Simulation summary

Sn6SiO8 (F-43m) / DFT-r2SCAN (remark: doubtful: the cells may differ in a second way, such as a distortion that only some of them made, so their differences needn't come from the stated change) / long-wavelength refractive index (mean over directions): 2.240
RbCs2As (Fm-3m) / AM05 (remark: without LO-TO splitting) / top optical phonon: 79 cm⁻¹
MgSn₄Se₅ (#166) / PET-OMat-S (machine-learned potential) / elastic constant C44: 35.91 GPa / Poisson's ratio (Hill average): 0.298 / longitudinal speed of sound in a polycrystal: 3.776 km/s / transverse speed of sound in a polycrystal: 2.025 km/s / elastic Debye temperature: 225.8 K
VIr₂Zn (#123), biaxially strained by +2% in the (001) plane, cell otherwise fixed / DFT-HSE06 / calculated band gap: 0.00 eV
NiAs-type MgSe (P63/mmc), +1.5% biaxial strain in the (0001) plane / DFT-r2SCAN / volume: 21.0 Å³ per atom
LaPbO2Cl (I4mm) / DFT-r2SCAN / mean electron mass: 0.52 electron masses
ordered In₀.₅Ga₀.₅S (#160) / DFT (LDA) / hole mass (harmonic mean over directions): 0.264 m_e / shear modulus (Hill average): 21.59 GPa / Young's modulus (Hill average): 54.36 GPa / elastic constant C11: 97.33 GPa / elastic constant C12: 30.15 GPa
WSSe (#187), +3.6% [1-100]/[0001] shear strain / HSE06+D3 / calculated smallest direct gap: 1.343 eV / energy relative to the unstrained cell: 1.043 meV/atom / shear stress: 0.453 GPa [observed: WSSe (alloy, P63/mmc): optical gap = 1.77 eV (1 layer, micro-photoluminescence peak)]
PbN₃Cl (#11), +2.4% uniaxial strain parallel to [001] / SG4 / mean electronic relative permittivity: 5.257 / long-wavelength refractive index (mean over directions): 2.293
ordered In₀.₂Ga₀.₈As (#82) / GFN1-xTB (tight binding) / volume: 24.2 Å³ per atom
HgBe₃S₂Te₂ (#8) / DFT-PBEsol / density of states within about 0.4 eV of the Fermi level: 0.171 states/eV per atom / highest zone-centre vibration of the computed cell: 673.4 cm⁻¹
In₆As₂SeS₃ (#5) / DFT-r2SCAN / calculated band gap: 0.00 eV
In₂NAs (#156) / DFT-PBEsol (remark: without LO-TO splitting) / top optical phonon: 506 cm⁻¹
MgHgSn₂As₄ (#82) / PET-OMat-S (machine-learned potential) / volume: 29.2 Å³ per atom
Mg2STe (P3m1), -1% uniaxial strain along [0001] / DFT (LDA) / energy relative to the unstrained cell: 0.417 meV/atom / uniaxial stress, positive in tension: -0.475 GPa
TiZn5 (P2/m) / SOGGA / density of states within about 0.4 eV of the Fermi level: 0.448 states/eV per atom